DFT results

Mg2GeZnO4 [P4mm] by AM05 → electron band mass 0.42 m₀
Hf2Au [I4/mmm], -1.5% biaxial strain in the (001) plane by GGA-PBE → cell volume per atom 20.3 Å³/atom [observed: unstrained Hf2Au (I4/mmm): volume 20.19 Å³/atom (diffraction)]